Measurements on Te1 Ti1 (P63/mmc) find a volume of 20.34 Å³/atom (diffraction). At the r2SCAN+rVV10 level, Te1 Ti1 (space group P6_3/mmc) shows an atomic volume of 23 A^3/atom.
According to r2SCAN+rVV10, Np1 Pd2 Sb1 (space group P6_3/mmc) has an atomic volume of 21 A^3/atom.
At the r2SCAN meta-GGA level, Ba2 O4 V1 (space group I4/mmm) shows an atomic volume of 15 A^3/atom.
According to r2SCAN+rVV10, Hf2 N1 P1 S1 (space group R-3m) has an atomic volume of 17 A^3/atom.
According to r2SCAN+rVV10, Fe1 I1 Mn1 Se2 (space group P-1) has an atomic volume of 25 A^3/atom.
At the r2SCAN+U level, Cr1 O6 Ti2 (space group I4_1md) shows an atomic volume of 10 A^3/atom.
According to r2SCAN meta-GGA, Cu3 O3 Sr1 (space group Cmmm) has an atomic volume of 13 A^3/atom.
Experimentally, O2 V1 (P21/c) has a volume of 9.84 Å³/atom (diffraction). At the r2SCAN+U level, O2 V1 (space group I4_1/amd) shows an atomic volume of 11 A^3/atom.
According to r2SCAN meta-GGA, TaCrC (space group P4/nmm) has an atomic volume of 12 A^3/atom.
At the r2SCAN+rVV10 level, Hf1 P2 Se6 (space group P-31c) shows an atomic volume of 27 A^3/atom.
In the lab, F3 Y1 (Pnma) shows a volume of 11.96 Å³/atom (diffraction). According to r2SCAN+rVV10, F3 Y1 (space group P2_1/m) (NSP calculation) has an atomic volume of 14 A^3/atom.
As measured, RuO2 (P42/mnm) has a volume of 10.46 Å³/atom (diffraction). According to r2SCAN meta-GGA, rutile-type RuO2 has an atomic volume of 10 A^3/atom.